Simulation summary

SnSi₃Ge₄ in P-43m, under biaxial strain of -2% in the (001) plane
functional: PBE
calculated lowest direct band-gap energy E_dir: 0.233 eV

Pb₂SSe, 2D sheet, biaxial strain ε∥ = +1.5%
functional: PBE0@PBE
calculated lowest direct band-gap energy E_dir: 2.419 eV

strontium yttrium cobalt oxide SrY₂CoO₅ in Immm, under biaxial strain of -2.4% in the (001) plane
functional: PET-OMat-S (machine-learned potential)
V/N: 13.1 Å³ per atom

isoferroplatinum (Pt₃Fe)
functional: PW91
remark: not the ground state
DOS within ~0.2 eV of EF: 1.004 states/eV per atom
Fermi-surface average of vF: 3.193 10⁵ m/s
electron spin polarization in an energy window around EF: -32.09 %
largest local spin magnetic moment μ_spin: 3.361 μ_B
expt.: ordered moment = 3.3 μB (for Fe, neutron diffraction)

scandium indium nitride Sc₃In₂N₅ in I4/mmm, under biaxial strain of +1.5% in the (001) plane
functional: r²SCAN+D3(BJ)
V/N: 12.0 Å³ per atom

sodium lithium oxide NaLiO₂ in P6₃/mmc
functional: optB86b-vdW
electron effective mass: 1.24 mₑ

SnSiS₂Te₂ in Pm
functional: PBE+D3(BJ)
formation energy: -0.21 eV atom⁻¹

A15 Mo3Ga in Pm-3n, +1.5% uniaxial strain along [001]
functional: PBE
V/N: 15.4 Å³ per atom
expt.: unstrained Mo3Ga (Pm-3n): volume = 15.05 Å³/atom (45 K, diffraction)

cobalt chromium oxide CoCr₂O₄ in F-43m
functional: PBE
V/N: 10.5 Å³ per atom
expt.: CoCr2O4 (Fd-3m): volume = 10.34 Å³/atom (diffraction)

hafnium molybdenum nitride HfMoN₂ in Pmmn
functional: MACE-MPA-0 (machine-learned potential)
remark: without LO-TO splitting
highest-frequency Γ mode without LO–TO splitting: 458 cm^-1

tantalum arsenide TaAs₂ in P6₂22
functional: PET-OMat-S (machine-learned potential)
frequency of the lowest Γ-point optical mode (negative values denote imaginary frequencies): 52.82 cm^-1

yttrium niobium oxide YNbO₄ in P-4m2
functional: GW (G₀W₀@PBEsol)
calculated lowest direct band-gap energy E_dir: 3.358 eV
expt.: YNbO4 (C2/c): optical gap = 4.3 eV (luminescence excitation spectrum)

zirconium titanium oxide ZrTiO₄ in I-4m2, +4.5% equibiaxial strain in (001), other strain components zero
functional: GW (G₀W₀@PBE)
calculated lowest direct band-gap energy E_dir: 3.595 eV
expt.: unstrained ZrTiO4 (alloy, Pbcn): band gap = 3.65 eV (diffuse reflectance at room temperature)

RuCoAl₂ intermetallic in P2₁, under biaxial strain of -1.5% in the (100) plane
functional: LDA
maximum first-shell bond length around ruthenium: 2.893 Å
out-of-plane strain normal to (100): 1.350 %

CoAl intermetallic in P-6m2
functional: PET-OMat-S (machine-learned potential)
V/N: 12.3 Å³ per atom

HfGeSi₂O₈ in C222
functional: r2SCAN
lattice parameter a: 5.163 Å
lattice constant b: 9.276 Å
c-axis lattice parameter: 5.175 Å
mass per unit volume: 5.833 g/cm^3
avg. NN distance rNN: 1.814 Å